DFT results

When C22H18O2 (P-1) at ambient pressure is measured, the volume is 9.35 Å³/atom (100 K, diffraction). When C22H18O2 (space group P-1) (at 1 GPa) is calculated with r²SCAN+D3(BJ), the mean atomic volume is 8 A^3/atom.
When Ga7AlTe3Se5 (space group P3m1) (-1.5% biaxial strain in the (0001) plane) is calculated with r²SCAN+D3(BJ), the mean atomic volume is 26 A^3/atom.
When NbMnPt4Al2 (space group P4/mmm) is calculated with PBEsol (remark: not the ground state), the mean atomic volume is 15 A^3/atom.
We ran PBEsol on perovskite YScO3 (+1.5% uniaxial strain along [100]) and found that its mean atomic volume is 12 A^3/atom.
We ran PET-OMat-S (machine-learned potential) on TiCo8 (space group I4/mmm) (-0.8% uniaxial strain along [001]) and found that its mean atomic volume is 11 A^3/atom.
We ran PBEsol on IrAlO4 (space group I41md) (-2% uniaxial strain along [110]) and found that its mean atomic volume is 10 A^3/atom.
When MoCo2Ti (space group I4/mmm) (at 2.5 GPa) is calculated with r2SCAN, the mean atomic volume is 13 A^3/atom.
When Zr2CrAg (space group P4/mmm) is calculated with PBEsol, the mean atomic volume is 18 A^3/atom.
We ran EAM (force field) on MoW6 (space group C2/m) and found that its mean atomic volume is 16 A^3/atom.
When Ga2NP (space group Pmn21) is calculated with sX-LDA, the mean atomic volume is 15 A^3/atom.
When TiNb5Si3 (space group R3) is calculated with PET-OMat-S (machine-learned potential), the mean atomic volume is 18 A^3/atom.
We ran HSE06 on scheelite SrWO4 (space group I41/a) (-1.2% biaxial strain in the (110) plane) and found that its mean atomic volume is 15 A^3/atom.
When Ni8As2P (space group C2/m) (+1.6% biaxial strain in the (001) plane) is calculated with MACE-MPA-0 (machine-learned potential), the mean atomic volume is 12 A^3/atom.
We ran r2SCAN on ordered LaIr2Ge0.5Si1.5 (space group P-4m2) (-3.6% biaxial strain in the (001) plane) and found that its mean atomic volume is 17 A^3/atom.
We ran HSEsol on Ca2Co3Cd (space group R-3m) (remark: doubtful) and found that its mean atomic volume is 19 A^3/atom.
We ran r2SCAN on ordered IrIn0.2Al0.8 (space group P4/mmm) and found that its mean atomic volume is 14 A^3/atom.